Computed values

hexagonal LiCaP (lithium calcium phosphide) (P-62m) by PBEsol => elastic modulus C13 28.71 GPa, elastic modulus C33 127.3 GPa, elastic modulus C44 51.64 GPa, Hill-averaged Poisson ratio 0.179, polycrystalline longitudinal sound velocity 6.968 km s⁻¹, polycrystalline shear wave velocity 4.357 km s⁻¹
rhombohedral CdSiF6 (R-3), -1% biaxial strain in the (10-10) plane by LDA => E_strained − E_unstrained 0.572 meV per atom, average of the two in-plane principal stresses (tension taken as positive) -0.882 GPa
cubic NbOsSb (niobium osmium antimonide) (F-43m) by HSE12 => theoretical bandgap energy 1.20 eV
tetragonal intermetallic WMo2Pt (P42/mmc) by PBEsol => lowest ω_opt(Γ) (< 0 if imaginary) 89.14 1/cm
rhombohedral Sc2S3 (scandium sulfide) (R-3), at 2 GPa by r2SCAN => low-frequency dielectric constant 18.0
3R graphite (C), +2.25% shear strain between [1-100] and [11-20] by r²SCAN+rVV10 => mean nearest-neighbour distance 1.408 Å, smallest first-neighbour distance of carbon 1.408 Å, distance from C to its farthest first-shell neighbor 1.427 Å
Zr3Ti3Ge2As (P-62m) by HSE06 => cell volume per atom 17.8 A^3/atom
tetragonal intermetallic TaMo8 (I4/mmm), at 1.5 GPa by r2SCAN => electronic density of states near the Fermi level (within about 0.2 eV) 0.482 states/eV per atom
trigonal CoAs2O6 (P-31m) by PBEsol (remark: not the ground state) => theoretical bandgap energy 0.25 eV
rock-salt ScN (Fm-3m), -1.5% biaxial strain in the (110) plane by optB88-vdW => cell volume per atom 11.2 A^3/atom; vs experiment: unstrained ScN (Fm-3m): volume 10.94 Å³/atom (diffraction)
tetragonal Zn2GeSiN4 (I-4), -2% biaxial strain in the (001) plane by PET-MAD-S 1.6 (machine-learned potential) => cell volume per atom 10.6 A^3/atom
tetragonal Ba2GaO3Cl (P4/nmm) by r2SCAN => low-frequency dielectric constant 16.7
MgSc2O4 (Fd-3m) by PBEsol => formation energy from the elements -3.38 eV/atom
orthorhombic Pb3Se2Te (Imm2), on the lattice of Hg3Se2Te by r2SCAN (remark: without LO-TO splitting) => ω_max(Γ) 165 1/cm
Al2PSb (Pmc21), +1.2% uniaxial strain along [001] by r2SCAN => a 4.093 Å, lattice parameter b 7.098 Å, lattice constant c 6.835 Å, calculated density 3.457 g/cm³, mean nearest-neighbour distance 2.457 Å, smallest first-neighbour distance of phosphorus 2.386 Å
trigonal Sn4Si3C (P3m1) by PBEsol => lowest ω_opt(Γ) (< 0 if imaginary) 41.84 1/cm
tetragonal BaLaZr2O5 (barium lanthanum zirconium oxide) (P4/mmm), on the lattice of BaLaTi2O5 by PBEsol => theoretical bandgap energy 0.00 eV
HfTiO4 (I41md), +3.6% uniaxial strain along [001], other dimensions held by HSE06 => lowest ω_opt(Γ) (< 0 if imaginary) -149.6 1/cm
monoclinic Cu2In2SO3 (Cm) by PBEsol (remark: doubtful: the cells may differ in a second way, such as a distortion that only some of them made, so their differences needn't come from the stated change) => G_VRH 26.59 GPa, Young's modulus (Voigt–Reuss–Hill average) 72.27 GPa, highest zone-center phonon frequency of the computed cell 591.1 1/cm, alloy formation enthalpy from the R-3m parent compounds CuInO2 and CuInS2 66.47 meV per atom
monoclinic CdZn2SeTe2 (P2) by PET-OMAD-S (machine-learned potential) => bulk modulus 55 GPa
In4Al2NSb3As2 (Pm) by PET-OMat-S (machine-learned potential) => formation energy from the elements -0.06 eV/atom
monoclinic CuGa2S3Br (Cm) by PBEsol (remark: doubtful) => one-third of the trace of the high-frequency dielectric tensor 6.758, directionally averaged long-wavelength refractive index 2.600
tetragonal Zr2SiSb3 (P-4m2) by MS2 => formation energy from the elements -0.64 eV/atom
trigonal CsZnBiF6 (cesium zinc bismuth fluoride) (P312) by HISS (remark: doubtful) => mh* (harmonic average over directions) 5.042 m0